Computed values

| formula | space group | system | method | remark | result | experimental value |
|---|---|---|---|---|---|---|
| YLuAgO2 | I4mm | - | PBEsol | - | E_form -2.47 eV/atom | - |
| AlCu3 | Pmmm | - | PBEsol | - | calculated E_gap 0.00 eV | - |
| Cs2NaInI4 | P2/m | (001) plane strained biaxially by +2% | r2SCAN | - | longest In bond length in the first coordination shell 3.543 Å; lattice strain perpendicular to the (001) planes -2.385 % | - |
| Sn5Ge2Si3 | R3m | - | PBEsol | - | Θ_D (elastic) 252.1 K | - |
| In4GaP5 | Imm2 | - | PET-OMAD-S+D3(BJ) (machine-learned potential) | without LO-TO splitting | highest phonon wavenumber at q = 0 (without LO–TO splitting) 359 1/cm | - |
| hcp calcium metal | P63/mmc | - | PBEsol | - | compression modulus 18 GPa | Ca (Fm-3m): bulk modulus 17.4 GPa (isothermal, piston-cylinder compression) |
| Cu2Co2PtNi | P4/mmm | (001) plane strained biaxially by -0.5% | EAM (force field) | - | volume 11.8 Å³/atom | - |
| eta-Mn3N2 | I4/mmm | -1.6% uniaxial strain along [001] | HSE06 | - | volume 11.1 Å³/atom | - |
| Li2CdGeSe2S2 | P1 | - | rev-vdW-DF2 | doubtful | direction-averaged hole mass m_h (harmonic mean) 0.603 m_0 | - |
| TiRu3Al2 | Cmmm | - | WC | - | calculated E_gap 0.00 eV | - |
| Sn2TiS2Se4 | P-3m1 | (0001) plane strained biaxially by -1.5% | MACE-MPA-0+D3(BJ) (machine-learned potential) | without LO-TO splitting | highest phonon wavenumber at q = 0 (without LO–TO splitting) 315 1/cm | - |
| Al7N3Sb4 | R3 | - | r2SCAN | - | effective mass of electrons 0.44 m_0 | - |
| Ir5Al4Ge | P4/mmm | -2% axial strain in the [110] direction | HISS | doubtful | E_strained − E_unstrained 5.457 meV atom⁻¹ | - |
| LaPtAsO6 | P312 | - | r2SCAN | - | low-frequency dielectric constant 13.9 | - |
| La2ZnSi | Pmc21 | - | HSE06 | - | calculated E_gap 0.00 eV | - |
| K2PbSnSb2 | P3m1 | - | LAK | - | E_form -0.41 eV/atom | - |
| BaMgAu2Zn2 | P-3m1 | - | MACE-MPA-0 (machine-learned potential) | - | E_form -0.51 eV/atom | - |
| Cu3Ga | I4/mmm | - | LDA | - | near-Fermi-level density of states (DOS, window half-width ≈ 0.2 eV) 0.295 states/eV per atom; Fermi velocity averaged over the Fermi surface 11.09 10⁵ m/s | - |
| YAg2Al3 | P6/mmm | - | PBEsol | - | lowest zone-center optical phonon frequency (negative if imaginary) 85.53 1/cm | - |
| AgInTeSe | I212121 | - | HISS+SOC | - | calculated E_gap 1.18 eV | - |
| InGa5N4As2 | P1 | - | PBEsol | - | near-Fermi-level density of states (DOS, window half-width ≈ 0.4 eV) 0.051 states/eV per atom | - |
| Mg2NF | R-3m | - | LDA | - | volume 10.6 Å³/atom | Mg2NF (I41/amd): volume 11.00 Å³/atom (diffraction) |
| Pt5In | P-62m | - | LDA | - | near-Fermi-level density of states (DOS, window half-width ≈ 0.2 eV) 1.038 states/eV per atom | - |
| Hf2GaB6 | P6/mmm | - | HSE06 | - | E_form -0.47 eV/atom | - |